First-principles data

Compound, Space group, System, Method, V/N [A^3/atom], measured
antiperovskite Ca3SnO, No. 221, -0.75% biaxial strain in the (111) plane, optB88-vdW, 22, unstrained Ca3SnO (Pm-3m): volume 22.59 Å³/atom (diffraction)
CuAgGa2Se2Te2, P1, -, DFT (r2SCAN), 26, -